Simulation summary

tetragonal barium titanate [P4mm], Ca_{Ba} defect, substitution level 1/8 by HSE06 -> calculated largest Eg near the Fermi energy 3.339 eV, calculated E_LUMO − E_HOMO 3.339 eV [experimental value: BaTiO3 (P4mm): band gap 3.2 eV (undoped)]
CdZn2STe2 [P3m1], neutral Cd vacancy, 24-atom cell by MGGAC -> calculated largest Eg near the Fermi energy 2.481 eV, calculated E_LUMO − E_HOMO 0.000 eV
Sr3Mg2Cu2As4 [P-3m1], Ca_{Mg} defect, substitution level 1/8 by r²SCAN0 -> calculated largest Eg near the Fermi energy 1.868 eV, calculated E_LUMO − E_HOMO 1.868 eV
LaYO3 (lanthanum yttrium oxide) [P-6m2], Vac_{Y}[0] defect, simulation box of 30 atoms by DD-RSH-CAM -> calculated largest Eg near the Fermi energy 2.645 eV, calculated E_LUMO − E_HOMO 0.982 eV, total magnetic moment per cell 3 Bohr magnetons, highest spin moment of any atom 0.480 Bohr magnetons
Pb3Cd2S5 [C2/m], Vac_{S}[0] defect (site 3 of 3), simulation box of 30 atoms by vdW-DF2 -> calculated largest Eg near the Fermi energy 0.463 eV, calculated E_LUMO − E_HOMO 0.463 eV
TlSbO3 [R-3] by r²SCANh -> calculated largest Eg near the Fermi energy 3.667 eV, calculated E_LUMO − E_HOMO 3.667 eV
Sn6SiO8 [F-43m] by HSE06 -> calculated largest Eg near the Fermi energy 2.201 eV, calculated E_LUMO − E_HOMO 2.201 eV
CoAg3C6N6 [P-31m] by SCAN+rVV10 -> calculated largest Eg near the Fermi energy 3.509 eV, calculated E_LUMO − E_HOMO 3.509 eV
Zn2OSe [I-42d], As substituting for Se, 1 in 8 by HSE06 (remark: doubtful) -> calculated largest Eg near the Fermi energy 0.708 eV
Ag2SiS3 [Cc], Zn_{Ag} defect (site 1 of 2), substitution level 1/12 by HSE06 -> calculated largest Eg near the Fermi energy 1.138 eV, calculated E_LUMO − E_HOMO 0.748 eV, total magnetic moment per cell 0.997 Bohr magnetons, highest spin moment of any atom 0.217 Bohr magnetons
Y4Zr3O12 [P-1], Hf_{Zr} defect (site 2 of 2), substitution level 1/6 by HISS -> calculated largest Eg near the Fermi energy 6.763 eV, calculated E_LUMO − E_HOMO 6.763 eV
Ba2BiNbO6 [C2/m], Sb_{Bi} defect, substitution level 1/4 by BLYP -> calculated largest Eg near the Fermi energy 2.241 eV, calculated E_LUMO − E_HOMO 2.241 eV [experimental value: Ba2BiNbO6 (double perovskite, R-3): band gap 2.8 eV (film, 300 K, UV-vis-NIR absorption)]
chalcopyrite magnesium silicon phosphide, Rh_{Mg} defect, substitution level 1/16 by PBEsol -> calculated largest Eg near the Fermi energy 0.468 eV, calculated E_LUMO − E_HOMO 0.000 eV [experimental value: undoped MgSiP2 (chalcopyrite, I-42d): band gap 2.34 eV (UV-vis-NIR transmittance)]
Sn3PtS7Te [R3m], Nb_{Pt} defect, substitution level 1/4 by HSE06 (remark: doubtful) -> calculated largest Eg near the Fermi energy 0.336 eV, calculated E_LUMO − E_HOMO 0.336 eV
MgAg2GeS4 [Pmn21] by r²SCAN0 -> calculated largest Eg near the Fermi energy 3.260 eV, calculated E_LUMO − E_HOMO 3.260 eV
CdHgS2 [I-42d], neutral Cu interstitial, 32-atom cell by PBEsol -> calculated largest Eg near the Fermi energy 0.395 eV, calculated E_LUMO − E_HOMO 0.000 eV